First-principles data

## B1 indium nitride
DFT-LDA results
volume: 12.4 Å³ per atom
observed: InN (P63mc): volume 15.39 Å³/atom (diffraction)

## InBPAs (R3m, No. 160)
DFT-LDA results
volume: 17.4 Å³ per atom

## GaAlNP (P3m1, No. 156)
DFT-LDA results
volume: 15.2 Å³ per atom

## WAl<sub>4</sub> (Cm, No. 8), uniaxial strain ∥ [001]: -0.5%
GGA-PBEsol results
volume: 15.8 Å³ per atom

## CuLi₃B₄C₄ (P2/m, monoclinic), +1.5% strain applied along the [001] axis
PET-OMat-S (machine-learned potential) results
volume: 8.1 Å³ per atom

## TiSi2O6 (C222), at 4 GPa
BLYP results
volume: 15.7 Å³ per atom

## K4CdP2 (R-3m)
SevenNet-l3i5 (machine-learned potential) results
volume: 36.6 Å³ per atom

## PbGeO3 (Pm-3m)
vdW-DF-cx results
volume: 11.7 Å³ per atom
observed: PbGeO3 (R-3): volume 17.08 Å³/atom (293 K, diffraction)

## BaZrO3 (P63/mmc)
SevenNet-l3i5 (machine-learned potential) results
volume: 16.0 Å³ per atom
observed: BaZrO3 (Pm-3m): volume 14.73 Å³/atom (diffraction)

## B27 iron monoboride, ε<sub>biax</sub> = -1% in the (001) plane
GGA-PBE results
volume: 7.9 Å³ per atom
observed: unstrained FeB (Pnma): volume 8.23 Å³/atom (300 K, diffraction)

## GeSi<sub>5</sub> (I-4m2, No. 119)
GFN1-xTB (tight binding) results
volume: 22.3 Å³ per atom

## H4NBr (P-43m)
revPBE results
volume: 11.8 Å³ per atom
observed: volume 10.67 Å³/atom (diffraction)

## Mn<sub>6</sub>MgInC<sub>2</sub> (Fm-3m, No. 225), non-spin-polarized
MS2 results
volume: 11.3 Å³ per atom

## WC (P63/mmc)
MS2 results
volume: 10.4 Å³ per atom
observed: WC (P-6m2): volume 10.38 Å³/atom (diffraction)

## CoAg (R-3m, No. 166), in the ferromagnetic phase
GGA-PBEsol results
volume: 13.7 Å³ per atom

## Ga3As2Sb (P3m1), +2% biaxial strain in the (0001) plane
PET-MAD-S 1.6 (machine-learned potential) results
volume: 25.6 Å³ per atom

## MgSnO2I2 (Pmm2)
DFT-LDA results
volume: 21.4 Å³ per atom

## Li2PbNAs (P4/mmm)
GGA-PBE results
volume: 16.4 Å³ per atom

## Hg2GeSe4 (Ama2)
DFT-LDA results
volume: 26.0 Å³ per atom
observed: Hg2GeSe4 (I-4): volume 25.93 Å³/atom (diffraction)

## CdZn3Te4 (P3m1)
MACE-MPA-0 (machine-learned potential) results
volume: 31.5 Å³ per atom

## klockmannite copper(II) selenide, ε<sub>biax</sub> = +2% in the (0001) plane
PET-MAD-S 1.6 (machine-learned potential) results
volume: 20.5 Å³ per atom
observed: unstrained CuSe (P63/mmc): volume 19.31 Å³/atom (diffraction)

## Ti<sub>2</sub>CO<sub>2</sub> (I-4m2, No. 119), uniaxial strain ∥ [100]: +3%
GGA-PBEsol results
volume: 12.6 Å³ per atom

## Pb2HgH6 (I4/mmm)
PET-OMAD-S (machine-learned potential) results
volume: 12.2 Å³ per atom

## La2MnAlO6 (P4/mmm), at 4 GPa
GGA-PBEsol results
volume: 10.8 Å³ per atom